First-principles data

## NiCuAl2 (No. 123), +1% biaxial strain parallel to (001)
MACE-MPA-0 (machine-learned potential) results
minimum optical phonon frequency ω_min at the Γ point (imaginary modes negative): 133.7 cm⁻¹

## alpha-Ga4GeO8 (No. 12)
HSE06@PBE results
calculated energy gap: 4.1 eV

## Ni3PSn2Cl (No. 160)
PET-OMat-S (machine-learned potential) results
remark: without LO-TO splitting
ω_max(Γ): 412 cm⁻¹

## C15 ZrMo2 (No. 227)
DFT (r2SCAN) results
volume: 18 Å3/atom
experiment: volume 18.15 Å³/atom (diffraction)

## Rb2Cr2O7 (C2/c), +1.5% uniaxial strain along [010]
PET-OMat-S (machine-learned potential) results
volume: 20 Å3/atom
experiment: unstrained Rb2Cr2O7 (C2/c): volume 17.69 Å³/atom (diffraction)

## ZrTiS4 (No. 115), pressure: 8 GPa
DFT (LDA) results
relative volume change: -6.326 %

## WTe2 (tungsten ditelluride), 2D sheet, +0.8% in-plane uniaxial strain perpendicular to the shortest lattice vector
Stillinger-Weber (force field) results
remark: without LO-TO splitting
ω_max(Γ): 264 cm⁻¹

## ZrSSe (C2/m)
hybrid DFT (HSE06) results
calculated minimum vertical band gap: 0.840 eV

## wurtzite magnesium telluride (No. 186)
DFT-PBEsol results
hole effective mass mh* harmonically averaged over directions: 0.443 m₀

## Al2NP (No. 156), +1% biaxial strain parallel to (11-20)
DFT-PBE results
minimum optical phonon frequency ω_min at the Γ point (imaginary modes negative): 148.4 cm⁻¹

## LuAl3O6 (No. 146), in the unit cell of GaAl3O6
DFT-PBEsol results
calculated energy gap: 5.7 eV

## C (carbon) (No. 206)
non-SCC DFTB (tight binding) results
longitudinal acoustic velocity (polycrystalline average): 16.34 km s⁻¹
transverse sound velocity vt of the polycrystalline aggregate: 11.11 km s⁻¹
Debye temperature from elastic constants: 2013 K
experiment: C (diamond, Fd-3m): longitudinal speed of sound 17.5 km/s, transverse speed of sound 12300 m/s, Debye temperature 1860 K (approximate)

## CoNiSn2 (No. 25)
DFT-PBE results
magnetic moment per atom: 0.1 Bohr magnetons per atom

## NiAg3 (No. 123), -0.5% uniaxial strain parallel to [110]
EAM (force field) results
remark: without LO-TO splitting
ω_max(Γ): 207 cm⁻¹

## Cu2NiO3 (No. 131)
AM05 results
average DOS within approximately ±0.4 eV of the Fermi level: 0.628 states/eV per atom

## GaAlN2 (No. 156), -1.5% uniaxial strain parallel to [1-100]
DFT-PBEsol results
calculated energy gap: 2.8 eV

## Sn2AsBr (No. 31), +2% biaxial strain parallel to (010)
DFT (LDA) results
hole effective mass mh* harmonically averaged over directions: 0.372 m₀

## TiVC2 (No. 166), -2% biaxial strain parallel to (11-20)
DFT-PBE results
average DOS within approximately ±0.2 eV of the Fermi level: 0.402 states/eV per atom
Fermi-surface average of vF: 4.150 10⁵ m/s
mean biaxial stress (tension positive): -13.09 GPa

## In2GaSe3, sheet, -0.5% uniaxial strain along a shortest lattice vector
WC results
effective mass of electrons: 0.17 m₀

## ScSe (scandium monoselenide) (No. 164), -2% biaxial strain parallel to (0001)
PBE+D3(BJ) results
a-axis length: 3.683 Å
cell parameter along the c axis: 21.61 Å
calculated density: 4.863 g cm⁻³
average distance from each atom to its closest neighbor: 2.640 Å
min. Se–1NN distance: 2.574 Å
distance from Se to its farthest first-shell neighbor: 2.777 Å

## SbOBr (antimony oxybromide), 2D sheet, in the unit cell of VOBr
hybrid DFT (HSE06) results
E_vac − E_CBM: 5.0 eV

## cubic barium titanate, (110) plane strained biaxially by +1.5%, remaining dimensions unchanged
DFT-PBEsol results
average distance from each atom to its closest neighbor: 2.172 Å
min. Ti–1NN distance: 2.007 Å
distance from Ti to its farthest first-shell neighbor: 2.022 Å

## ilmenite magnesium metastannate
DFT-PBEsol results
calculated density: 5.592 g cm⁻³
average distance from each atom to its closest neighbor: 2.045 Å
a-axis length: 5.279 Å
cell parameter along the c axis: 14.10 Å
mean distance d_avg of the 6 nearest atoms from the Sn site: 2.090 Å
experiment: a = 5.25, c = 14.09 Å (ilmenite, X-ray diffraction)

## Mg2ZnO3 (No. 156), P3m1 ordering, 33% unlike pairs
HSE06@PBE results
calculated energy gap: 4.0 eV

## Fe6PtNi (No. 123), -0.75% biaxial strain parallel to (110)
DFT-PBEsol results
a-axis length: 3.913 Å
cell parameter along the c axis: 6.138 Å
calculated density: 10.41 g cm⁻³
average distance from each atom to its closest neighbor: 2.463 Å
min. Ni–1NN distance: 2.439 Å
distance from Ni to its farthest first-shell neighbor: 2.439 Å

## NbWS3Te (No. 156), -0.8% biaxial strain parallel to (0001)
DFT (LDA) results
average DOS within approximately ±0.2 eV of the Fermi level: 0.461 states/eV per atom

## Sr2MoCrO6 (No. 123), +1% biaxial strain parallel to (001)
DFT (LDA) results
remark: not the ground state
average DOS within approximately ±0.2 eV of the Fermi level: 0.397 states/eV per atom
spin polarisation in the vicinity of the Fermi level: 31.75 %
largest on-site spin moment: 2.071 μB
mean biaxial stress (tension positive): 3.798 GPa

## GeSiO4 (No. 65)
MACE-MPA-0 (machine-learned potential) results
compression modulus: 246 GPa

## SnSiC2 (No. 160), +2.4% biaxial strain parallel to (0001)
DFT-PBEsol results
lattice strain perpendicular to the (0001) planes: -0.749 %

## BiSbSe3 (R3m)
DFT (LDA) results
elastic stiffness constant C44: 35.84 GPa

## hexagonal antiperovskite NaBa3N, +1.5% shear deformation between [0001] and [1-100]
PET-MAD-S 1.6 (machine-learned potential) results
total energy per atom referenced to zero strain: 0.084 meV per atom
τ_shear: 0.048 GPa

## Pb2Si (No. 44)
DFT-PBE results
calculated energy gap: 0.0 eV